DFT results

* tetragonal Al2Ir2FeMnTi2 (P-4m2), in the unit cell of Hf2MnFeIr2Al2: PBEsol+DMFT max. long-lived d moment (PM state) 1.502 μB, maximum equal-time d-shell moment 2.354 μB, quasiparticle mass enhancement 2.086
* monoclinic MoKRbCl4Br2 (C2), [001] axis strained by +2.4%, remaining dimensions unchanged: r2SCAN meta-GGA net magnetization 0.22 μ_B/atom
* tetragonal CuHf3 (P4/mmm): HSE06 hybrid DFT lowest optical-branch frequency at the BZ center (negative for an imaginary mode) 80.69 cm⁻¹
* rhombohedral WIn6O12 (R-3): TPSS atomic volume 12.6 Å3/atom; vs experiment: volume = 12.19 Å³/atom (diffraction)